With DFT (r2SCAN), we obtain for cubic Na3Al3(BO3)4 in I-43d, no. 220 a theoretical E_g (direct) of 5.10 eV.
With hybrid DFT (HSE06), we obtain for orthorhombic Ba2VN3 in Cmce, no. 64 a theoretical E_g (direct) of 2.44 eV.
Calculations on tetragonal Ba2ZnO2Te in P4/mmm, no. 123 with hybrid DFT (HSE06) yield a theoretical E_g (direct) of 0.88 eV.
With hybrid DFT (HSE06), we obtain for NaInS2 in R-3m a theoretical E_g (direct) of 3.02 eV.
Calculations on tetragonal CaSnTe2 in P4/nmm, no. 129 with hybrid DFT (HSE06) yield a theoretical E_g (direct) of 0.90 eV.
Calculations on rhombohedral CuNbO3 in R3c, no. 161 with hybrid DFT (HSE06) yield a theoretical E_g (direct) of 1.84 eV. Measurements on CuNbO3 (C2/m) find a smallest direct gap of 2.09 eV (powder, diffuse reflectance).
Calculations on rhombohedral PbSb2Te4 in R-3m, no. 166 with hybrid DFT (HSE06) yield a theoretical E_g (direct) of 0.61 eV.
Calculations on RaHgTeS in P63mc with hybrid DFT (HSE06) yield a theoretical E_g (direct) of 1.01 eV.